Calculated properties

When spinel CdY2S4 [Fd-3m] (biaxially strained by +1% in the (001) plane) is calculated with GGA-PBEsol (remark: doubtful), the mean high-frequency relative permittivity is 6.441 and the zero-frequency electronic refractive index (directional average) is 2.538.
When RhRu5 [P-3m1] is calculated with WC, the mean density of states in a window of roughly ±0.4 eV centred on EF is 0.903 states/eV per atom.
We ran MACE-MPA-0 (machine-learned potential) on TmAgGe [P-62m] (-4.5% biaxial strain in the (0001) plane) and found that its atomic volume is 19.3 Å^3/atom.
We ran HSE on MnTe (manganese telluride) [P63/mmc] and found that its largest on-site spin moment is 3.909 μB. Measurements on MnTe (NiAs type, P63/mmc) find an ordered moment of 5 μB (for Mn).
We ran r2SCAN+D3(BJ) on ZrCl4 [P2/c] (at 8 GPa) and found that its longest Zr bond length in the first coordination shell is 2.605 angstrom and its relative change in volume ΔV/V0 is -21.53 %.
We ran GGA-PBE on InCu2ScO4 [P-3m1] (+2% axial strain along [1-100] at fixed cross-section) and found that its calculated smallest valence-to-conduction band gap at the same k-point is 0.882 eV.
We ran MACE-MPA-0 (machine-learned potential) on PtNi3Al4 [Cmmm] (+3% shear strain between [001] and [010]) and found that its strain energy is 3.633 meV/atom and its tangential stress is 3.056 GPa.
We ran GFN1-xTB (tight binding) on AlB4N3P2 [Cm] (remark: without LO-TO splitting) and found that its highest-frequency Γ mode without LO–TO splitting is 1167 cm^-1.
When Al5Zn2 [C2/m] is calculated with MACE-MPA-0 (machine-learned potential), the lowest zone-centre optic mode frequency (negative when imaginary) is 64.80 cm^-1.
We ran PET-MAD-S 1.6 (machine-learned potential) on BeGeAs2 [R3m] and found that its atomic volume is 20.0 Å^3/atom.
We ran MACE-MPA-0 (machine-learned potential) on NiZrSi4 [P2/c] and found that its lowest zone-centre optic mode frequency (negative when imaginary) is -76.82 cm^-1.
When Ni2Co [P-3m1] (+2.25% shear deformation between [1-100] and [0001]) is calculated with DFT-LDA, the mean density of states in a window of roughly ±0.2 eV centred on EF is 1.195 states/eV per atom, the average vF is 3.068 10⁵ m/s, the spin polarization near EF is -74.26 % and the largest on-site spin moment is 1.756 μB.
When 3C-silicon carbide (under 12 GPa pressure) is calculated with revTPSS, the enthalpy relative to the P63mc phase (form 1) is 1.20 meV/atom.
We ran PET-OMAD-S (machine-learned potential) on beta-molybdenum disilicide (+0.8% uniaxial strain parallel to [1-100]) and found that its lowest zone-centre optic mode frequency (negative when imaginary) is 183.1 cm^-1.
We ran r2SCAN+rVV10 on Ge2As2Te5 [P-3m1] (biaxially strained by +1.2% in the (0001) plane) (remark: doubtful: the gap is so narrow that the bands may be inverted) and found that its me* is 0.07 mₑ.
When ScAgCs2Cl6 [P4/mmm] is calculated with PET-MAD-S 1.6 (machine-learned potential), the C44 is 9.27 GPa, the ν (Hill average) is 0.264, the polycrystalline longitudinal sound velocity is 3.333 km/s, the transverse elastic wave velocity in the polycrystal is 1.889 km/s and the ΘD (elastic) is 202.0 K.
When ZnSiN2 (zinc silicon nitride) [P3m1] is calculated with PBE+D3(BJ), the lowest zone-centre optic mode frequency (negative when imaginary) is 160.1 cm^-1.
When low clinoenstatite magnesium metasilicate (biaxially strained by -0.8% in the (010) plane) is calculated with r²SCAN, the me* is 0.44 mₑ.
We ran optB88-vdW on SrO (strontium oxide) [P4/nmm] and found that its atomic volume is 16.8 Å^3/atom. Measurements on SrO (Fm-3m) find a volume of 17.18 Å³/atom (diffraction).
We ran LDA (VWN) on CdAu2Ca [Fm-3m] and found that its mean density of states in a window of roughly ±0.2 eV centred on EF is 0.379 states/eV per atom and its average vF is 9.321 10⁵ m/s.
When α-mercuric iodide [P42/nmc] (biaxially strained by +1.2% in the (001) plane) is calculated with PET-OMAD-S+D3(BJ) (machine-learned potential), the atomic volume is 36.6 Å^3/atom. In the lab, unstrained HgI2 (P42/nmc) shows a volume of 39.46 Å³/atom (diffraction).
We ran GGA-PBE on a two-dimensional crystal of P2Se3 (diphosphorus triselenide) (uniaxial strain of +2% in the sheet plane, transverse to the shortest primitive vector, no Poisson relaxation) (remark: doubtful: it relaxed to a cell whose proportions differ from the given one's by over 8%) and found that its me* is 1.29 mₑ.
When ordered Ba0.5Sr0.5Hf0.5Zr0.5O3 [P2/m] is calculated with GGA-PBE, the hole effective mass (harmonic mean over directions) is 1.280 mₑ.
When ordered In0.75Ga0.25S [I422] is calculated with GGA-PBEsol, the a-axis length is 7.532 angstrom, the unit-cell edge length c is 6.500 angstrom, the density is 4.886 g cm⁻³ and the average distance from each atom to its closest neighbor is 2.671 angstrom.